## Pd8SbSe2 [C2/m], (100) surface, 7.0 Å film
r2SCAN+SOC results
density of states within about 0.2 eV of the Fermi level: 0.382 states/eV per atom

## Sc5In2Al [I4/mmm], neutral Sc vacancy (next to 2 Al, 4 In and 6 Sc), 32-atom cell, from the pure elements
HSE06 results
remark: doubtful: it includes the strain energy of another functional's geometry
formation energy: 1.34 eV

## Ruddlesden–Popper Sr3Ti2O7 [I4/mmm, tetragonal]
HSE06 results
volume: 12.8 Å³ per atom
experiment: volume = 12.92 Å³/atom (diffraction)

## Cu3Au-type PdCu3, Cu-site In, 1/24 substitution
HSE06 results
remark: doubtful: it includes the strain energy of another functional's geometry
substitution energy: -0.92 eV

## PbSn2ZnS4 [P1, triclinic], Zn-site Cu, 1/4 substitution
rev-vdW-DF2 results
remark: doubtful: it includes the strain energy of another functional's geometry
substitution energy: 1.39 eV

## MgTe [Pmmn, orthorhombic], (010) surface plane, 21.0 Å thick layer
HISS+SOC results
electron affinity: 2.98 eV

## CdZn4S2Se3 [Imm2], I substituting for S (next to 4 Zn), 1 in 6
r2SCAN+D4 results
remark: doubtful: it includes the strain energy of another functional's geometry
substitution energy: 2.50 eV

## Cd6Zn6S9TeSe2 [P31m, trigonal]
MACE-MPA-0 (machine-learned potential) results
volume: 24.6 Å³ per atom